Computed values

| Formula | Symmetry | Case | Functional | Remark | Result | experiment |
|---|---|---|---|---|---|---|
| MoVSe2Te2 | P3m1 | - | rVV10 | - | bulk modulus K 42 GPa | - |
| trigonal TiSi3C4 | #156 | - | DFT-PBEsol | - | electron effective mass m* 1.03 m_e | - |
| orthorhombic Ca4N2Se | #63 | - | PET-OMat-S (machine-learned potential) | - | formation energy -1.16 eV atom⁻¹ | - |
| hexagonal BCl3 | #176 | external pressure of 4 GPa | r2SCAN+D3(BJ)-ATM | - | volume 20.1 Å^3/atom | BCl3 (P63/m) at ambient pressure: volume = 26.21 Å³/atom (diffraction) |
| tetragonal LaSc2RhZn2 intermetallic | #107 | - | DFT (r2SCAN) | - | volume 20.5 Å^3/atom | - |
| rhombohedral BaB2ZrO6 | #148 | - | DFT-PBEsol | - | static k value 14.7 | BaB2ZrO6 (phase not stated): static permittivity = 7 (ceramic, commercial LTCC product) |
| TiNiCuAl | F-43m | -1% biaxial strain in the (001) plane | MACE-MPA-0 (machine-learned potential) | - | lowest q = 0 optical phonon frequency ν_opt (minus sign if imaginary) 118.3 1/cm | - |
| hexagonal BaGaSi (barium gallium silicide) | #187 | - | hybrid DFT (HSE06) | - | volume 26.7 Å^3/atom | - |
| B2 PdLi | - | (111) plane strained biaxially by +1% | MS-B86bl | - | volume 13.3 Å^3/atom | unstrained PdLi (Pm-3m): volume = 13.31 Å³/atom (diffraction) |
| Ga2AlNP2 | P3m1 | +3% biaxial strain in the (0001) plane, other dimensions held | MS2 | - | theoretical VBM–CBM gap 0.00 eV | - |
| TiMoSSe3 | P3m1 | +0.8% biaxial strain in the (0001) plane | r2SCAN+D3(BJ) | - | theoretical VBM–CBM gap 0.00 eV | - |
| trigonal Al3InAs3Sb | #156 | - | DFT-PBEsol | - | formation energy -0.26 eV atom⁻¹ | - |
| cubic Co2CuAl intermetallic | #225 | - | DFT (r2SCAN) | - | net magnetic moment μ 0.56 μ_B/atom | - |
| stannite-type ZnCu2GeSe4 | - | (001) plane strained biaxially by +1% | hybrid DFT (HSE06) | - | volume 22.3 Å^3/atom | unstrained ZnCu2GeSe4 (I-42m): volume = 21.73 Å³/atom (diffraction) |
| tetragonal SrWS4 (strontium tungsten sulfide) | #88 | - | MACE-MPA-0 (machine-learned potential) | - | elastic tensor component C44 17.59 GPa; Poisson's ratio (Hill) 0.328; longitudinal wave velocity of the polycrystalline aggregate 3.782 km s⁻¹; polycrystalline transverse sound velocity 1.912 km s⁻¹; ΘD (elastic) 214.4 K | - |
| Cs3Au2Br | Immm | at 2 GPa | DFT (r2SCAN) | - | lowest q = 0 optical phonon frequency ν_opt (minus sign if imaginary) 16.08 1/cm | - |
| K2HfCl2I4 | C2/m | -1.2% uniaxial strain along [001] | DFT-PBEsol | - | volume 35.7 Å^3/atom | - |
| Ag5Pd | R32 | - | DFT (LDA) | - | volume 15.7 Å^3/atom | - |
| rhombohedral In4HgAs4O | #160 | - | DFT (r2SCAN) | - | formation energy -0.37 eV atom⁻¹ | - |
| cubic CdMnCr4Se8 (cadmium manganese chromium selenide) | #216 | at the lattice parameters of MgMnCr4Se8 | DFT (r2SCAN) | without LO-TO splitting | ω_max(Γ) 295 1/cm | - |
| tetragonal Sr4SbBiO | #107 | - | DFT (r2SCAN) | - | theoretical lowest direct bandgap 1.464 eV | - |
| cubic RbSrMg4 intermetallic | #216 | at the lattice parameters of BaSrMg4 | DFT (LDA) | doubtful | density of electronic states g(E) within roughly 0.2 eV on either side of the Fermi level 0.799 states/eV per atom | - |
| monoclinic CsRbLiBi intermetallic | #11 | - | DFT (r2SCAN) | - | volume 43.5 Å^3/atom | - |
| FeSi-type RuSi | - | (001) plane strained biaxially by +0.75% | hybrid DFT (HSE06) | - | volume 12.9 Å^3/atom | - |